Simulation summary

According to HSE06@PBE, GaAlN$_2$ [P3m1, No. 156] has a calculated minimum direct band gap of 3.942 eV. According to HSE06@PBE, wurtzite BP has a calculated minimum direct band gap of 3.596 eV. In the lab, BP (F-43m) shows a smallest direct gap of 4.25 eV (film, photo- and electroreflectance). According to LDA, PbGeO$_2$ [P4mm, No. 99] has a calculated minimum direct band gap of 1.835 eV. At the PBE0@PBE level, cubic CsCdCl$_3$ [Pm$\bar{3}$m, No. 221] shows a calculated minimum direct band gap of 4.501 eV. In the lab, CsCdCl3 (P63/mmc) shows an optical gap of 4.75 eV (optical absorption). At the LDA level, Hf2SnPtS8 [P2/m] shows a calculated minimum direct band gap of 0.597 eV. According to HSEsol, PbZrO$_3$ [Amm2, No. 38] (-2.4% axial strain in the [100] direction) has a calculated minimum direct band gap of 3.954 eV. At the HSE06@PBE level, InAlPAs [Pmm2, No. 25] shows a calculated minimum direct band gap of 1.558 eV. According to GW (G0W0 from PBEsol), SnPtS$_4$ [P$\bar{3}$m1, No. 164] has a calculated minimum direct band gap of 1.934 eV. According to LDA, MgZnO$_2$ [P3m1, No. 156] (biaxially strained by +0.8% in the (0001) plane) has a calculated minimum direct band gap of 1.650 eV. Experimentally, MgZnO2 (alloy, P63mc) has a band gap of 4.5 eV (film). According to HSE06@PBE, Ga4P3As [P-4m2] (-0.8% biaxial strain in the (001) plane) has a calculated minimum direct band gap of 2.145 eV. At the LDA level, RbNaMg$_2$F$_6$ [P4/mmm, No. 123] shows a calculated minimum direct band gap of 6.705 eV. According to PBEsol, BaSrSnTiO$_6$ [Pmmm, No. 47] (+0.5% axial strain in the [001] direction) has a calculated minimum direct band gap of 2.926 eV.